First-principles data

At the r²SCAN+rVV10 level, BaSn₂Cl₆ (space group #162) shows a bulk elastic modulus of 25 GPa.
According to r²SCAN, Cd₂ZnS₃ (space group #36) has a bulk elastic modulus of 66 GPa.
Measurements on LaSb (Fm-3m) find a bulk modulus of 71.5 GPa (powder, high-pressure X-ray diffraction). According to r²SCAN, rock-salt lanthanum antimonide (space group #225) has a bulk elastic modulus of 56 GPa.
According to r²SCAN, LuFe4B (space group P6/mmm) has a bulk elastic modulus of 161 GPa.